Calculated properties

formula & space group & case & functional & result & measured \\
\hline
gamma-AgMgSb & - & 6 GPa & PBEsol & lattice parameter a 6.312 Å; mass density 6.707 g/cm³; mean NN distance 2.733 Å; shortest Mg nearest-neighbour distance 2.733 Å; distance from magnesium to the furthest atom in its first coordination sphere 2.733 Å; volumetric strain -7.193 % & - \\
zincblende CdS & - & - & PBEsol & lattice parameter a 5.835 Å; mass density 4.832 g/cm³; mean NN distance 2.526 Å; shortest S nearest-neighbour distance 2.526 Å; distance from sulfur to the furthest atom in its first coordination sphere 2.526 Å & a = 5.82 Å (zincblende, synthetic), density 4.82 g/cm³ (cubic) \\
defect chalcopyrite In$_2$CdTe$_4$ & I$\bar{4}$, tetragonal & - & PBEsol & lattice parameter a 6.236 Å; c 12.42 Å; mass density 5.861 g/cm³; mean NN distance 2.809 Å; avg. distance from In to its 4 NNs 2.812 Å & a = 6.205, c = 12.41 Å (defect chalcopyrite, 298 K), density 5.9 g/cm³ (defect chalcopyrite) \\
NaCl-type HfC & - & 12 GPa & PBEsol & lattice parameter a 4.539 Å; mass density 13.53 g/cm³; mean NN distance 2.270 Å; shortest C nearest-neighbour distance 2.270 Å; distance from carbon to the furthest atom in its first coordination sphere 2.270 Å; volumetric strain -4.223 % & HfC (Fm-3m) at ambient pressure: a = 4.64 Å, density 12.6 g/cm³ (theoretical density) \\
Al$_5$MoNbTi & P4/mmm, tetragonal & - & r2SCAN & lattice parameter a 3.915 Å; c 8.219 Å; mass density 4.899 g/cm³; mean NN distance 2.768 Å & - \\
GeSiC$_2$ & R3m, rhombohedral & biaxially strained by +1.6% in the (0001) plane & PBEsol & lattice parameter a 3.199 Å; c 16.11 Å; mass density 4.354 g/cm³; mean NN distance 1.778 Å; shortest Ge nearest-neighbour distance 1.990 Å; distance from germanium to the furthest atom in its first coordination sphere 1.990 Å & - \\
AlB2-type VB2 & P6/mmm & at 10 GPa & PBEsol & lattice parameter a 2.954 Å; c 2.947 Å; mass density 5.409 g/cm³; mean NN distance 1.888 Å; shortest V nearest-neighbour distance 2.254 Å; distance from vanadium to the furthest atom in its first coordination sphere 2.254 Å & VB2 (C32 (AlB2 type), P6/mmm) at ambient pressure: a = 2.998, c = 3.055 Å; VB2 (hexagonal, P6/mmm) at ambient pressure: density 5.1 g/cm³ (theoretical density) \\
B2 ScPt & Pm-3m & - & PBEsol & lattice parameter a 3.261 Å; mass density 11.49 g/cm³; mean NN distance 2.824 Å & a = 3.268 Å (CsCl type) \\
MoWTaP$_3$ & P$\bar{6}$, hexagonal & - & PBEsol & lattice parameter a 5.618 Å; c 3.206 Å; mass density 10.49 g/cm³; mean NN distance 2.457 Å & - \\
epsilon-FeSi & P2$_1$3, cubic & 12 GPa & PBEsol & lattice parameter a 4.341 Å; mass density 6.817 g/cm³; mean NN distance 2.234 Å; shortest Fe nearest-neighbour distance 2.234 Å; distance from iron to the furthest atom in its first coordination sphere 2.664 Å; volumetric strain -4.391 % & FeSi (FeSi type (B20), P213) at ambient pressure: a = 4.476 Å; FeSi (cubic, P213) at ambient pressure: density 6.21 g/cm³ \\
beta-cristobalite SiO2 & I-42d & - & PBEsol & lattice parameter a 4.978 Å; c 7.339 Å; mass density 2.194 g/cm³; mean NN distance 1.621 Å & a = 5.07, c = 7.17 Å (β-cristobalite); SiO2 (amorphous): density 2.27 g/cm³ (300 K) \\
cubic Rb$_2$S & - & 6 GPa & PBEsol & lattice parameter a 7.150 Å; mass density 3.689 g/cm³; mean NN distance 3.096 Å; shortest Rb nearest-neighbour distance 3.096 Å; distance from rubidium to the furthest atom in its first coordination sphere 3.096 Å; volumetric strain -18.86 % & Rb2S (C1, Fm-3m) at ambient pressure: density 2.912 g/cm³; Rb2S (Fm-3m) at ambient pressure: a = 7.65 Å \\